Calculated properties

Q: What does PBEsol give for Hf2InCsSe6 in Amm2, #38 (4 GPa)?
A: The a is 9.994 Å, the b-axis lattice constant is 7.317 Å, the c lattice constant is 7.282 Å, the mass density is 6.727 g/cm^3, the mean nearest-neighbour distance is 2.660 Å and the ⟨d⟩ from the Cs site to its 5 NNs is 3.603 Å.

Task: estimate the PBE result for one-dimensional long-period superstructure PdCu3 in P4/mmm.
Answer: a 3.734 Å, c lattice constant 25.89 Å, mass density 9.568 g/cm^3, mean nearest-neighbour distance 2.626 Å and minimum distance from Pd to any other atom 2.622 Å

Task: estimate the PBEsol result for Al5CuNiPt2 in P3m1, #156 (3 GPa).
Answer: a 4.005 Å, c lattice constant 10.21 Å, mass density 7.578 g/cm^3, mean nearest-neighbour distance 2.442 Å, minimum first-shell coordination distance d_min of Ni 2.364 Å and d_max from Ni to its first coordination shell 2.936 Å

Task: estimate the PBEsol result for CoMnS in F-43m, #216.
Answer: a 5.346 Å, mass density 6.345 g/cm^3, mean nearest-neighbour distance 2.315 Å, minimum first-shell coordination distance d_min of Mn 2.315 Å and d_max from Mn to its first coordination shell 2.315 Å

Q: What does LDA give for Ru5Si3 in Pbam, #55 (+1.2% [001] uniaxial strain)?
A: The a is 5.158 Å, the b-axis lattice constant is 9.697 Å, the c lattice constant is 4.043 Å, the mass density is 9.684 g/cm^3, the mean nearest-neighbour distance is 2.415 Å and the minimum first-shell coordination distance d_min of Si is 2.354 Å.

Q: What does PBEsol give for scotlandite (PbSO3) ((010) plane strained biaxially by +1.5%)?
A: The a is 4.542 Å, the b-axis lattice constant is 5.263 Å, the c lattice constant is 6.411 Å, the mass density is 6.474 g/cm^3, the mean nearest-neighbour distance is 1.750 Å and the minimum first-shell coordination distance d_min of O is 1.542 Å.
As measured, PbSO3 (P21/m) has a = 4.505, b = 5.333, c = 6.405 Å (X-ray diffraction, on the paper's own axes). As measured, unstrained PbSO3 (scotlandite, monoclinic, P21/m) has a density of 6.44 g/cm³ (calculated from X-ray cell).

Task: estimate the PBE+D3(BJ) result for Mo3TaSe8 in P-6m2, #187 ((0001) plane strained biaxially by -0.8%).
Answer: a 3.291 Å, mass density 7.671 g/cm^3, mean nearest-neighbour distance 2.540 Å, minimum first-shell coordination distance d_min of Se 2.530 Å, d_max from Se to its first coordination shell 2.570 Å and strain along the (0001) plane normal 0.224 %

Q: What does r²SCAN give for Pd2LaGe2 in I4/mmm, #139 (-4.5% [001] uniaxial strain)?
A: The a is 4.466 Å, the c lattice constant is 9.673 Å, the mass density is 8.555 g/cm^3, the mean nearest-neighbour distance is 2.652 Å, the minimum first-shell coordination distance d_min of La is 3.292 Å and the d_max from La to its first coordination shell is 3.388 Å.
As measured, unstrained Pd2LaGe2 (CeAl2Ga2 type, I4/mmm) has a = 4.338, c = 10.063 Å.